First-principles data

NaScS2 (R3m) by DFT-PBEsol → calculated minimum direct energy gap 2.387 eV
Cd$_5$OS$_4$ (I$\bar{4}$m2) by TASK → calculated band gap E$_g$ 2.10 eV
strontium peroxide (Immm), +1% uniaxial strain along [100] by DFT (LDA) → mean atomic volume 14.4 Å³/atom [experiment: unstrained SrO2 (I4/mmm): volume = 13.76 Å³/atom (diffraction)]
ZnSr$_3$N$_2$O (P4/mmm) by vdW-DF3-opt1 → electron band mass 0.54 mₑ
indium(III) antimonide (Cmcm) by SevenNet-0 (machine-learned potential) (remark: doubtful) → lowest zone-center optical phonon frequency (negative if imaginary) 12.09 cm⁻¹
ZrHfCa$_2$N$_4$ (P2/m) by DFT (r2SCAN) (remark: doubtful) → electron band mass 0.30 mₑ
K3In2GaO6 (C2/m) by DFT-PBEsol → ΔE$_f$ -1.67 eV atom⁻¹
InTlRbCsTe$_2$ (Pm) by DFT (r2SCAN) → ΔE$_f$ -0.76 eV atom⁻¹
dinickel phosphide (Fm$\bar{3}$m) by DFT-PBEsol → lowest zone-center optical phonon frequency (negative if imaginary) 240.3 cm⁻¹, e-ph coupling constant 0.347, electron mean free path λ (300 K) 8.253 nm
cadmium diphosphide (Pna2$_1$) by rSCAN → calculated minimum direct energy gap 1.932 eV [experiment: CdP2 (P43212): band gap = 2.02 eV (single crystal, 293 K)]
MgZnCuInS4 (I-4), +6.75% shear strain between [001] and [110] by DFT-PBEsol (remark: doubtful) → total (electronic + ionic) dielectric constant 9.9
V$_2$WS$_2$Se$_4$ (Cm), on the lattice of WMo2S2Se4 by DFT-PBEsol → net magnetization 0.14 μB per atom
Zr$_2$InScC$_4$ (Cmmm) by MACE-MPA-0 (machine-learned potential) → G$_H$ 72.61 GPa, Young's modulus (Voigt–Reuss–Hill average) 188.6 GPa, Poisson's ratio (Voigt–Reuss–Hill average) 0.298, speed of sound (longitudinal, polycrystalline) 6.449 km/s, isotropic aggregate V$_S$ 3.457 km/s, Debye temperature from elastic wave velocities 484.7 K
InHCl$_2$ (R$\bar{3}$m) by DFT (r2SCAN) → calculated minimum direct energy gap 3.715 eV
AgGa3As2Se2 (P-4m2), +2.4% biaxial strain in the (110) plane by PET-MAD-S 1.6+D3(BJ) (machine-learned potential) → E$_{strain}$ 6.532 meV atom⁻¹, mean biaxial stress (tension positive) 1.818 GPa
CdHgSe2 (R3m) by Stillinger-Weber (force field) → mean atomic volume 27.9 Å³/atom
NbTaLi$_2$O$_6$ (Imm2) by DFT (r2SCAN) (remark: without LO-TO splitting) → highest phonon wavenumber at q = 0 (without LO–TO splitting) 970 cm⁻¹
BaSrO$_4$ (C2/m) by r²SCAN+rVV10 (remark: doubtful: it includes the strain energy of another functional's geometry) → ΔE$_f$ -2.20 eV atom⁻¹
CdHg3ZnS5 (R3m), at 0.5 GPa by BEEF-vdW (remark: doubtful: the gap is so narrow that the bands may be crossed or inverted) → calculated minimum direct energy gap 0.061 eV
InScY$_2$N$_4$ (I4/mmm), at 6 GPa by hybrid DFT (HSE06) → calculated band gap E$_g$ 1.76 eV
double perovskite TaLa$_2$NaO$_6$ by DFT-PBEsol → ε$_∞$ (isotropic average) 4.563, mean long-wavelength refractive index 2.136
CdSr$_2$C$_3$N$_6$ (C2/m) by DFT (r2SCAN) → bulk modulus B 72 GPa
TiV3 (Fm-3m) by DFT (LDA) → near-Fermi-level density of states (DOS, window half-width ≈ 0.2 eV) 2.007 states/eV per atom, average v$_F$ 3.233 10⁵ m/s
Hg3ZnSeSTe2 (#38) by PBE0 → mean atomic volume 29.6 Å³/atom